First-principles data

formula & symmetry & case & method & remark & result & expt. \\
\hline
PuAsSe & P4/nmm, no. 129 & - & r2SCAN meta-GGA & - & largest atomic magnetic moment 4.76 μ_B; μ_0M 0.00 T; abs((N_↑ − N_↓)/(N_↑ + N_↓)) at E_F 0.0 %; energy of the lowest non-ferromagnetic order relative to the ferromagnetic state -13 meV per magnetic atom & - \\
Ba2Fe2O5 & C2/c & - & r2SCAN meta-GGA & - & net magnetization 0.0 μ_B/atom & - \\
CdHgCs2F6 & Fm-3m, no. 225 & - & r2SCAN meta-GGA & - & r2SCAN-calculated ε_inf 2.69 & - \\
MgZrN2 & Fd-3m & - & DFT (PBE) & - & net magnetization 0.0 μ_B/atom & - \\
Rb3(OH)3·2H2O & Pm, no. 6 & - & DFT (PBEsol) & - & V/N 12 Å^3/atom & - \\
LiMgPdH6 & F-43m & - & DFT (PBE) & - & ΔE_f -0.1 eV per atom & - \\
Cr4K3F12 & P2/c, no. 13 & - & r2SCAN+U+rVV10 & - & density 3.41 g/cm³; ΔE vs. competing phases 29 meV/atom & - \\
CH4SCl4 & P-1, no. 2 & - & r2SCAN+D4 & - & V/N 17 Å^3/atom & - \\
Na2AgAs & Cmcm & - & r2SCAN meta-GGA & - & V/N 23 Å^3/atom & Na2AgAs (C2221): volume 22.60 Å³/atom (diffraction) \\
CuLi2F4 & P2/c, no. 13 & - & r2SCAN meta-GGA & - & V/N 10 Å^3/atom & - \\
Li3Ni4O8 & C2/m & - & r2SCAN+U & - & density 4.80 g/cm³ & - \\
Zr2IBr3 & P3m1, no. 156 & gap: HSE06, wavelength: 589, thickness: 500 & r2SCAN+rVV10 with independent particles and HSE06's gap, where absorption reaches 1 per μm & by direct transitions alone, 0.92 eV above the indirect gap & E(α = 1 μm⁻¹) 1.52 eV & - \\